Calculations on SrS3 (P-421m) with r²SCAN+D3(BJ) yield a mean high-frequency relative permittivity of 5.851 and a static refractive index n(0) averaged over directions of 2.419.
With PBEsol, we obtain for ordered Cd0.5Zn1.5PbO4 (R-3m) a formation energy from the elements of -1.1 eV atom⁻¹.
With PET-OMat-S (machine-learned potential), we obtain for Ba2TiS2Se2 (I4/mmm) a lowest q = 0 optical phonon frequency ν_opt (minus sign if imaginary) of -105.8 1/cm.
Calculations on Hf2TiS6 (P-3m1) (+2% biaxial strain in the (0001) plane) with rVV10 yield a V/N of 22 Å³/atom.
With SCAN0, we obtain for SnSi3 (Pmmn) a V/N of 23 Å³/atom.
Calculations on InAl2P2As (I-4m2) with LDA yield a hole effective mass (harmonic mean over directions) of 0.246 m0, a Hill-averaged shear modulus GH of 41.38 GPa, a Young's modulus (Voigt–Reuss–Hill average) of 105.5 GPa, an elastic constant C11 of 142.3 GPa and an elastic constant C12 of 33.25 GPa.
With LDA, we obtain for ordered K0.75Rb0.25Br (Cmmm) a hole effective mass (harmonic mean over directions) of 1.269 m0.
Calculations on ordered CdS0.5Se0.5 (Pmn21) with Stillinger-Weber (force field) yield a V/N of 26 Å³/atom.
With r2SCAN, we obtain for TiNbNi2Zn2 (P-3m1) an out-of-plane (c-axis) ρλ product of 8.687 10⁻¹⁶ Ω m².
Calculations on LiCu3 (Pm-3m) with HSEsol (remark: without LO-TO splitting) yield an ω_max(Γ) of 412 1/cm.
Calculations on Mg3Hg3S4Te2 (P3m1) with MACE-MPA-0 (machine-learned potential) yield an elastic constant C44 of 11.90 GPa, a VRH Poisson's ratio of 0.339, a polycrystalline longitudinal elastic wave velocity vl of 3.438 km/s, a transverse acoustic velocity vT in polycrystalline form of 1.697 km/s and a Debye temperature from elastic constants of 184.8 K.
With HSE06, we obtain for Au3Pd (P63/mmc) (on the lattice of Au3Cu) a theoretical bandgap of 0.0 eV.
Calculations on AlBP2 (R3m) (at 4 GPa) with PBEsol yield a theoretical bandgap of 0.2 eV.
Calculations on hcp Mg (P63/mmc) (-2.4% uniaxial strain along [11-20]) with r2SCAN yield a resistivity ρ at 300 K of 4 μΩ-cm. As measured, unstrained Mg (hcp, P63/mmc) has a resistivity of 4.45 μΩ cm (polycrystal, 293 K).
Calculations on LiO (P42/mnm) (-3% biaxial strain in the (001) plane) with PBEsol+D3(BJ) (remark: doubtful: it relaxed to a cell whose proportions differ from the given one's by over 8%) yield a V/N of 9 Å³/atom. Experimentally, unstrained LiO (P63/mmc) has a volume of 8.47 Å³/atom (diffraction).
Calculations on BaLaBS4 (C2/m) with SevenNet-0 (machine-learned potential) yield a compression modulus of 38 GPa.